Simulation summary

| Crystal | Space group | System | Functional | Remark | Result | observed |
|---|---|---|---|---|---|---|
| VPd3Se4 | P-43m | - | DFT (r2SCAN) | without LO-TO splitting | highest-frequency Γ mode without LO–TO splitting 326 1/cm | - |
| CsRbSe | F-43m | - | DFT (r2SCAN) | - | mass density 3.488 g/cm³; mean NN distance 3.582 Å; lattice parameter a 8.273 Å; average Se-site bond length (8 nearest neighbors) 3.582 Å | - |
| LaScS3 | Cmcm | on the lattice of LaYS3 | hybrid DFT (HSE06) | - | computed band gap Eg 1.53 eV | - |
| NiZnAl4 | I41/amd | - | SevenNet-0 (machine-learned potential) | - | incompressibility 84 GPa | - |
| BaLuO6Br | P312 | - | DFT (r2SCAN) | - | lowest optical-branch frequency at the BZ center (negative for an imaginary mode) 37.61 1/cm; average high-frequency dielectric constant 3.561; mean long-wavelength refractive index 1.887 | - |
| In5GaN6 | P31m | - | DFT-PBEsol | doubtful: two programs disagree under PBEsol | ΔHf -0.08 eV per atom | - |
| CIN | #160 | at 4 GPa | rVV10 | without LO-TO splitting | highest-frequency Γ mode without LO–TO splitting 2147 1/cm | CIN (R3m) at ambient pressure: highest zone-centre phonon 2172 cm⁻¹ (78 K, Raman) |
| niobium disulfide | #194 | - | r²SCAN+D3(BJ) | - | mass density 4.549 g/cm³; mean NN distance 2.472 Å; lattice parameter a 3.352 Å; c lattice constant 23.57 Å; average S-site bond length (3 nearest neighbors) 2.472 Å | NbS2 (rhombohedral, R3m): density 4.4 g/cm³ (298 K) |